Simulation summary

1. SnWO₅ (space group Pmc2₁), uniaxial strain ∥ [001]: +2%: HSE06@PBE theoretical min. direct gap 3.651 eV
2. TlCl (thallium(I) chloride) (space group Fm-3m), under +0.75% shear between [110] and [001]: HSE06@PBE theoretical min. direct gap 3.239 eV [measured: unstrained TlCl (CsCl structure, Pm-3m): smallest direct gap = 3.41 eV (4.2 K, X6+ to X6-)]
3. KScSn₂O₆ (space group Amm2): r2SCAN theoretical min. direct gap 2.299 eV
4. SnGe₂Te₃ (space group P-3m1): PBEsol (remark: doubtful: the gap is so narrow that the bands may be crossed or inverted) theoretical min. direct gap 0.121 eV
5. hexagonal WO3 (space group P6/mmm): LDA theoretical min. direct gap 1.325 eV [measured: WO3 (P21/c): smallest direct gap = 3.5 eV (direct optical gap, photoelectrochemical)]
6. CsRbPtI₆ (space group F-43m), (111) in-plane biaxial strain of -1.6%: HSE06@PBE theoretical min. direct gap 1.160 eV
7. ZrSnS₃Se (space group P3m1): PBE+rVV10L theoretical min. direct gap 1.268 eV
8. wurtzite gallium arsenide, (0001) in-plane biaxial strain of +1.2%: PBEsol0 theoretical min. direct gap 1.544 eV [measured: unstrained GaAs (zincblende, F-43m): band gap = 1.43 eV]
9. YIn2N3 (space group P-3m1): r2SCAN theoretical min. direct gap 1.481 eV
10. SnSi₂O₆ (space group C2), (001) in-plane biaxial strain of +1.5%: mBJ theoretical min. direct gap 5.819 eV
11. 3R-copper indium oxide: HSE06 theoretical min. direct gap 2.635 eV
12. SrPbTi2O6 (space group P4/mmm): PBEsol theoretical min. direct gap 1.979 eV
13. HfO₂ (hafnia) (space group I4/m), fixed TiO₂ cell: HSE03 theoretical min. direct gap 6.628 eV [measured: unstrained HfO2 (monoclinic, P21/c): smallest direct gap = 5.61 eV (powder, 300 K, diffuse reflectance)]
14. GaBAs₂ (space group R3m), under 3 GPa pressure: LDA theoretical min. direct gap 0.664 eV
15. LiAgSe (space group P4/nmm): revTPSS theoretical min. direct gap 0.860 eV
16. Ge₄SSe₃ (space group Pm), +1% (001) biaxial strain, out-of-plane dimension fixed: HSE06@PBE theoretical min. direct gap 1.616 eV
17. YScInN3 (space group C2/m), at 8 GPa: r2SCAN theoretical min. direct gap 1.903 eV
18. Y₃SiN₄Br (space group P-43m): HSE06@PBE theoretical min. direct gap 3.251 eV
19. ScInGa₂O₆ (space group R3), (0001) in-plane biaxial strain of -0.75%: PBE0 theoretical min. direct gap 5.474 eV
20. Cs₂Zn₂Cl₃Br₃ (space group P-6m2), (10-10) in-plane biaxial strain of -1.2%: PBEsol+D3(BJ) theoretical min. direct gap 3.651 eV
21. Cu2PbO2 (space group C2/c): PBE0 theoretical min. direct gap 2.502 eV [measured: band gap = 1.7 eV (powder, optical measurement)]
22. YLuAl₂O₆ (space group P2₁/c): HSE06@PBE theoretical min. direct gap 4.662 eV
23. In₂AlAs₃ (space group I-4m2): GLLB-SC theoretical min. direct gap 0.655 eV
24. LiAsF₄ (space group C2/m): PBE+D3(BJ) theoretical min. direct gap 3.223 eV